First-principles data

compound & symmetry & case & theory & remark & result & lab value \\
\hline
cubic perovskite YAlO3 & Pm-3m & - & SevenNet-0+D3(BJ) (machine-learned potential) & - & lowest zone-center optical phonon frequency (negative if imaginary) -63.69 cm^-1 & - \\
WIrO4 & Cmmm & - & PW91 & - & lowest zone-center optical phonon frequency (negative if imaginary) 111.7 cm^-1 & - \\
Fe-Co-Ni compound FeCo2Ni & P4/mmm, no. 123 & biaxial ε∥ = -0.5%, (100) plane & EAM (force field) & - & energy relative to the unstrained structure 0.085 meV per atom; average in-plane stress (tensile positive) -0.619 GPa & - \\
SnP2 (tin phosphide) & Pa-3, no. 205 & - & PBE+D3(BJ) & - & formation energy -0.1 eV/atom & - \\
alpha-Ca & - & under 1 GPa & DFT-LDA & - & average volume per atom 36 Å3/atom & Ca (Fm-3m) at ambient pressure: volume 43.34 Å³/atom (diffraction) \\
Fe-Pt-Pd-Ni compound FePtPd2Ni4 & P4mm, no. 99 & - & DFT-LDA & - & computed band gap 0.0 eV & - \\
AlS (aluminum sulfide) & - & two-dimensional (2D) nanosheet, lattice fixed to that of GaS & LDA+SOC & - & computed band gap 2.0 eV & - \\
Ba4PbSn5O15 & P4/mmm & +2% biaxial strain in the (001) plane & DFT (PBE) & - & lattice parameter a 4.261 Å; unit cell dimension c 20.63 Å; crystal density 7.051 g/cm³; mean NN distance 2.268 Å; shortest bond length from Sn to its first coordination sphere 2.026 Å; longest Sn–X distance (X = first-shell neighbor) 2.130 Å & - \\
SrCaPt6O8 & Pm-3 & - & r2SCAN meta-GGA & - & average DOS within approximately ±0.4 eV of the Fermi level 0.194 states/eV per atom & - \\
MoS3SeW & P3m1, no. 156 & biaxial ε∥ = +0.8%, (0001) plane & PBE+D3(BJ) & - & average volume per atom 18 Å3/atom & - \\
zincochromite (Cr2O4Zn) & - & biaxial ε∥ = +1.2%, (001) plane & r2SCAN meta-GGA & not the ground state & maximum site-projected spin moment 2.453 μB; energy relative to the unstrained structure 2.479 meV per atom; average in-plane stress (tensile positive) 3.174 GPa & - \\
Mn5Rh8C4 (manganese rhodium carbide) & Amm2, no. 38 & - & DFT (PBE) & - & lattice parameter a 2.821 Å; b lattice parameter 17.82 Å; unit cell dimension c 8.342 Å & - \\
AlGaNP & R3m, no. 160 & under 5 GPa & PET-OMat-S (machine-learned potential) & - & average volume per atom 15 Å3/atom & - \\
GeNiSiTi & Pm, no. 6 & - & MACE-MPA-0 (machine-learned potential) & - & average volume per atom 14 Å3/atom & - \\
GaInN2 (gallium indium nitride) & R3m, no. 160 & - & PET-OMat-S (machine-learned potential) & without LO-TO splitting & highest optical phonon frequency at Γ 621 cm^-1 & - \\
BC8 Sn & - & - & GFN1-xTB (tight binding) & - & average volume per atom 30 Å3/atom & Sn (I41/amd): volume 27.05 Å³/atom (diffraction) \\
CdS (cadmium sulfide) & P6_3mc, no. 186 & - & DFT (PBE) & doubtful & average ε∞ 6.278; n_avg (long-wavelength limit, mean over directions) 2.506 & CdS (hexagonal, P63mc): electronic permittivity 5.3 (298 K); CdS (wurtzite, P63mc): refractive index 2.529 \\
Fe2CoNiB4 & Pm & +2% biaxial strain in the (010) plane & DFT (PBEsol) & - & lattice parameter a 4.017 Å; b lattice parameter 2.928 Å; unit cell dimension c 5.309 Å; crystal density 7.248 g/cm³; mean NN distance 1.947 Å; shortest bond length from Co to its first coordination sphere 2.100 Å & - \\
Ta2TiVC4 (tantalum titanium vanadium carbide) & C2/m, no. 12 & uniaxial strain ε = +1.2% along [010] & PET-OMAD-S (machine-learned potential) & - & energy relative to the unstrained structure 1.562 meV per atom; uniaxial tensile stress (negative in compression) 4.314 GPa & - \\
Ni-Hg compound NiHg & P4/mmm, no. 123 & lattice fixed to that of PdHg & DFT (PBE) & - & total magnetic moment per atom 0.0 μ_B/atom & - \\
TiWO5 (titanium tungsten oxide) & Amm2, no. 38 & - & PET-OMat-S (machine-learned potential) & - & average volume per atom 13 Å3/atom & - \\
Sc2AlN3 & P-3m1 & - & GLLB-SC & - & mh* (harmonic average over directions) 0.526 mₑ & - \\
WNbAlC & P-3m1 & - & PET-OMat-S (machine-learned potential) & - & formation energy -0.3 eV/atom & - \\
double perovskite NiO6Sr2Te & C2/m, no. 12 & lattice fixed to that of Sr2ZnTeO6 & DFT (PBEsol) & - & maximum site-projected spin moment 1.574 μB & - \\